At the r2SCAN meta-GGA level, Li2CdGeSe2Te2 in Ama2, no. 40 shows a calculated density of 4.460 g/cc, a ⟨d_NN⟩ of 2.537 Å, a lattice constant a of 8.490 Å, a b of 8.727 Å and a unit cell dimension c of 12.30 Å.

At the PET-OMAD-S+D3(BJ) (machine-learned potential) level, C40H42 in P-1, no. 2 (remark: doubtful: it relaxed to a cell whose proportions differ from the given one's by over 8%) shows an atomic volume of 8.4 Å³/atom. Experiment gives C40H42 (P-1) a volume of 9.24 Å³/atom (100 K, diffraction).